DFT-LDA run on cubic Tb3Fe5O12 [Ia-3d] finished: G_iso = 72.6 GPa, E (polycrystalline average) = 191 GPa, orientation-averaged Poisson's ratio = 0.318, elastic modulus C11 = 275 GPa, elastic modulus C12 = 125 GPa, elastic modulus C13 = 125 GPa
r²SCAN0 run on Gd3Ga5O12 [Ia-3d] finished: G_iso = 93.9 GPa, E (polycrystalline average) = 241 GPa, orientation-averaged Poisson's ratio = 0.283, elastic modulus C11 = 307 GPa, elastic modulus C12 = 125 GPa, elastic modulus C13 = 125 GPa; vs lab value: shear modulus 88.41 GPa (garnet, single crystal, 293 K, Hill average of single-crystal constants, adiabatic, ultrasonic pulse), Young's modulus 225 GPa (garnet, single crystal), Poisson's ratio 0.28 (garnet, single crystal, average from measured elastic constants, Brillouin scattering), C11 285.7 GPa (garnet, single crystal, 293 K), C12 116.01 GPa (garnet, single crystal, 293 K)
r²SCANh run on orthorhombic Sr2Co2O5 [Ima2] finished: G_iso = 52.6 GPa, E (polycrystalline average) = 137 GPa, orientation-averaged Poisson's ratio = 0.299, elastic modulus C11 = 167 GPa, elastic modulus C12 = 91.6 GPa, elastic modulus C13 = 75.6 GPa
r²SCAN+U run on helvite (Be3Mn4Si3O12S) finished: G_iso = 47.3 GPa, E (polycrystalline average) = 125 GPa, orientation-averaged Poisson's ratio = 0.327, elastic modulus C11 = 171 GPa, elastic modulus C12 = 95.5 GPa, elastic modulus C13 = 95.5 GPa
vdW-DF2 run on NaClO3 [P213] finished: G_iso = 16.2 GPa, E (polycrystalline average) = 41.2 GPa, orientation-averaged Poisson's ratio = 0.275, elastic modulus C11 = 58.1 GPa, elastic modulus C12 = 16.8 GPa, elastic modulus C13 = 16.8 GPa; vs lab value: shear modulus 13.8 GPa (cubic, 298 K, Hill average of single-crystal constants, ultrasonic pulse), Poisson's ratio 0.271 (cubic, 298 K, Hill average of single-crystal constants, ultrasonic pulse), C11 49.9 GPa (single crystal, 293 K, ultrasonic), C12 14.1 GPa (single crystal, 293 K, ultrasonic)
DFT (PBEsol) run on PbFeO(BO3) [Pnma] finished: G_iso = 35.0 GPa, E (polycrystalline average) = 89.2 GPa, orientation-averaged Poisson's ratio = 0.274, elastic modulus C11 = 61.0 GPa, elastic modulus C12 = 30.8 GPa, elastic modulus C13 = 66.9 GPa
r2SCAN meta-GGA run on chlorargyrite (AgCl) finished: G_iso = 8.49 GPa, E (polycrystalline average) = 24.1 GPa, orientation-averaged Poisson's ratio = 0.422, elastic modulus C11 = 71.1 GPa, elastic modulus C12 = 41.4 GPa, elastic modulus C13 = 41.4 GPa; vs lab value: shear modulus 7.94 GPa (rock salt, 295 K, Hill average of single-crystal elastic constants, ultrasonic pulse), Young's modulus 19.99 GPa (single crystal), Poisson's ratio 0.414 (isotropic average of measured elastic constants), C11 59.6 GPa (single crystal), C12 36.4 GPa (rock-salt, single crystal, 300 K)
RPBE run on galena (PbS) [Fm-3m] finished: G_iso = 28.2 GPa, E (polycrystalline average) = 70.5 GPa, orientation-averaged Poisson's ratio = 0.251, elastic modulus C11 = 109 GPa, elastic modulus C12 = 16.6 GPa, elastic modulus C13 = 16.6 GPa; vs lab value: shear modulus 27.9 GPa (isotropic average of measured elastic constants), Young's modulus 71.5 GPa (galena), Poisson's ratio 0.28 (300 K, ultrasonic pulse-echo), C11 127 GPa (galena, single crystal, 298 K), C12 29.8 GPa (galena, single crystal, 298 K)
rev-vdW-DF2 run on cubic KNbO3 finished: G_iso = 118 GPa, E (polycrystalline average) = 292 GPa, orientation-averaged Poisson's ratio = 0.235, elastic modulus C11 = 404 GPa, elastic modulus C12 = 74.2 GPa, elastic modulus C13 = 74.2 GPa; vs lab value: C11 255 GPa (cubic, high-temperature cubic phase), C12 80 GPa (cubic, high-temperature cubic phase)
DFT (PBE) run on magnesite (MgCO3) [R-3c] finished: G_iso = 61.6 GPa, E (polycrystalline average) = 154 GPa, orientation-averaged Poisson's ratio = 0.250, elastic modulus C11 = 236 GPa, elastic modulus C12 = 70.3 GPa, elastic modulus C13 = 51.9 GPa; vs lab value: shear modulus 68 GPa (Voigt-Reuss-Hill average of ultrasonic constants), Young's modulus 169.7 GPa (magnesite), Poisson's ratio 0.247 (magnesite), C11 259 GPa (magnesite, 298 K), C12 82.9 GPa (Brillouin spectroscopy), C13 58.8 GPa (magnesite, 298 K)
MS2 run on tetragonal ZrSiS [P4/nmm] finished: G_iso = 98.1 GPa, E (polycrystalline average) = 238 GPa, orientation-averaged Poisson's ratio = 0.212, elastic modulus C11 = 272 GPa, elastic modulus C12 = 74.2 GPa, elastic modulus C13 = 81.2 GPa
r²SCAN+D4 run on Cs2KMnF6 [Fm-3m] finished: G_iso = 19.2 GPa, E (polycrystalline average) = 49.6 GPa, orientation-averaged Poisson's ratio = 0.295